DFT results

S [P3121], +0.75% equibiaxial strain in (0001) | LDA | computed band gap: 1.74 eV [experiment: unstrained S (orthorhombic, Fddd): band gap = 2.6 eV]
LaAgTi2O6 [P4/mmm] | HSEsol | computed band gap: 3.23 eV
YLuSi2O7 [C2], +0.8% equibiaxial strain in (001) | SCAN | computed band gap: 5.09 eV
ScH2F [P4/mmm] | AM05 | computed band gap: 2.06 eV
CsCuO2 [Cmcm], +1.5% equibiaxial strain in (001) | TPSS | computed band gap: 1.10 eV
ordered Ge0.25Si0.75 [P2/m] | r2SCAN0 | computed band gap: 1.91 eV
B2NP [R3m], +1.6% biaxial strain in the (11-20) plane | B3LYP | computed band gap: 1.59 eV
NbMoGe2Si2 [Pm], +1.5% equibiaxial strain in (001) | PBE | computed band gap: 0.00 eV
V6AlSb [P-6m2], at 7.5 GPa | PBEsol | computed band gap: 0.00 eV
In2GaP3 [P3m1] | PBE | computed band gap: 0.42 eV
Nb2WMoSe8 [Imm2], -4.5% biaxial strain in the (010) plane | GFN1-xTB (tight binding) | computed band gap: 0.00 eV
Pb3SSe2 [P-3m1] | HSE06@PBE | computed band gap: 0.56 eV
SrPbZrOsO6 [I-4] | vdW-DF-C09 | computed band gap: 0.00 eV
Ga4AlP5 [R3m] | LDA (VWN) | computed band gap: 1.45 eV
ordered Ta0.5Nb0.5N [Pmma], +0.5% uniaxial deformation along [010] | PW91 | computed band gap: 0.00 eV
BaSrSn2S6 [Imm2] | LAK | computed band gap: 0.39 eV
In3P2N [Cmc21] | PBEsol | computed band gap: 0.27 eV
InGa3Al2N6 [Cm], +1% equibiaxial strain in (001) | PBE | computed band gap: 1.63 eV
SnSi2 [P3m1] | HSEsol | computed band gap: 0.62 eV
In2GaAl3N6 [Cm], +1.5% equibiaxial strain in (001) | PBE | computed band gap: 1.39 eV
HgPbAsBi [R3m] | PBE | computed band gap: 0.00 eV
ordered Mo0.5W0.5N [P-6], with the lattice vectors of ZrWN2 | r2SCAN | computed band gap: 0.00 eV
V5B2Si [I4/mcm], +1.2% uniaxial deformation along [100] | PBEsol | computed band gap: 0.00 eV
CaMnFeP2 [I-4m2], +1% equibiaxial strain in (001) | PBEsol | computed band gap: 0.00 eV
TaMo3Te8, sheet | PBEsol | computed band gap: 0.00 eV
ordered LiTa0.5Nb0.5O3 [C2] | HSE06@PBE | computed band gap: 5.78 eV
chalcopyrite ZnSnAs2 [I-42d] | HSEsol | computed band gap: 0.62 eV [experiment: band gap = 0.7 eV (polycrystal, thermal gap from Arrhenius slope of high-temperature conductivity)]
NaLaZr2O6 [I-42m] | PBE | computed band gap: 3.67 eV
ordered Ca0.5Ba0.5ZrO3 [Amm2] | WC | computed band gap: 3.35 eV
Hg2STe [P3m1], +1% biaxial strain in the (0001) plane | HSE06 | computed band gap: 0.00 eV
ordered CdS0.875Se0.125 [P3m1], +4.5% axial strain along [1-100] at fixed cross-section | PBE+D3 | computed band gap: 0.73 eV
V3C2F [P-4m2] | PBEsol | computed band gap: 0.00 eV